DFT results

[r²SCAN] Bi₂Ce₆Co in P2₁/c: average volume per atom = 32.3 Å³/atom
[PBE] Ag₃Se₂Tl in P-3m1: average volume per atom = 30.5 Å³/atom
[r²SCAN] Na₃O₄V in P-43m: average volume per atom = 14.7 Å³/atom
[r2SCAN+rVV10] LiPS₂Y₂ in P-3m1: average volume per atom = 21.1 Å³/atom
[r2SCAN+U] Sr2CrF6 in I4/mmm: average volume per atom = 14.0 Å³/atom
[r²SCAN] K₂P₂Pd in Cmcm: average volume per atom = 24.6 Å³/atom [lab value: volume = 26.05 Å³/atom (diffraction)]
[r²SCAN] Be₅Ni₄Si₄Th in I4/mcm: average volume per atom = 11.6 Å³/atom
[PBE] Rb2CuAs in Cmcm: average volume per atom = 32.4 Å³/atom
[r²SCAN] AlBeNb₂V₄ in P4/mmm: average volume per atom = 14.8 Å³/atom
[r2SCAN+U] F₁₃Fe₃Rb₄ in P2/m: average volume per atom = 16.4 Å³/atom
[PBE] Ga₂Se₄Sr in Cccm: average volume per atom = 27.9 Å³/atom
[r2SCAN+rVV10] RbTe₅Y₃ in C2/m: average volume per atom = 36.9 Å³/atom